r²SCAN gives hcp elemental rhodium (space group P63/mmc, No. 194) a cell volume per atom of 13.8 Å³/atom. In experiments on Rh (Fm-3m), the volume is 13.75 Å³/atom (diffraction).
r²SCAN+rVV10 predicts that BeGaAsTe (space group Pmn21, No. 31) has a cell volume per atom of 22.4 Å³/atom.